Simulation summary

According to BEEF-vdW, BaLaCuS2Se in Cmcm, No. 63 (+3% (100) biaxial strain, out-of-plane dimension fixed) has a computed energy band gap of 1.41 eV. According to r2SCAN+rVV10, wurtzite BeO (-2.4% uniaxial strain parallel to [1-100]) has a V/N of 6.8 Å³ per atom. Measurements on unstrained BeO (P63mc) find a volume of 6.90 Å³/atom (diffraction). At the LDA level, Hg3ZnS2Se2 in P3m1 (-0.5% uniaxial strain along [1-100]) shows a V/N of 24.8 Å³ per atom. According to HSE, RbHg4P3 in R-3m, No. 166 has a computed energy band gap of 0.00 eV. According to GGA-PBEsol, RbGaHf2O6 in P4/mmm, No. 123 (+1.5% (110) biaxial strain) has a V/N of 14.7 Å³ per atom. At the GGA-PBEsol level, CaFeNiSi2 in I-4m2, No. 119 shows a N(E) within ~0.4 eV of E_F of 0.584 states/eV per atom. According to r²SCAN, NbCu7 in Fm-3m (+1.6% biaxial strain in the (001) plane, other dimensions held) (remark: doubtful) has a magnetic moment per atom of 0.23 μB per atom. According to PET-OMAD-S (machine-learned potential), La2Cu2PbSn in P-6m2, No. 187 has a bulk elastic modulus of 66 GPa. According to r²SCAN, BN in F-43m (+1.2% shear strain between [110] and [001]) has a median ħω of optical transitions of 13.06 eV, an energy difference ΔE with respect to the unstrained lattice of 1.237 meV atom⁻¹ and a σ_shear of 5.593 GPa. According to SCAN, W2MoSe6 in P-6m2, No. 187 (-0.75% (0001) biaxial strain) (remark: doubtful) has a harmonic mean of the directional hole effective masses of 1.053 mₑ. At the r²SCAN level, Co2Cu2Ni in P1, No. 1 shows a N(E) within ~0.4 eV of E_F of 0.731 states/eV per atom, a spin polarisation of the electronic states near the Fermi level of -62.39 %, a largest on-site spin moment of 2.015 μB and an energy relative to the C2/m ordering of 1.060 meV atom⁻¹. At the LDA level, As2O2Te in I4/mmm, No. 139 (remark: doubtful: it includes the strain energy of another functional's geometry) shows a formation energy from the elements of -0.63 eV atom⁻¹. At the LDA level, Re2MoSe4Te2 in P3m1, No. 156 shows a N(E) within ~0.2 eV of E_F of 0.555 states/eV per atom. According to HSE, Lu4Pd5In in P4/mmm, No. 123 has a computed energy band gap of 0.00 eV. According to r2SCAN+D3(BJ), C5H5BrIN in P2_1/m, No. 11 has a V/N of 14.5 Å³ per atom. At the GGA-PBEsol level, Li2PbSnS2Se2 in P2, No. 3 (+1.5% (001) biaxial strain, out-of-plane dimension fixed) shows a computed minimum vertical band gap of 1.835 eV.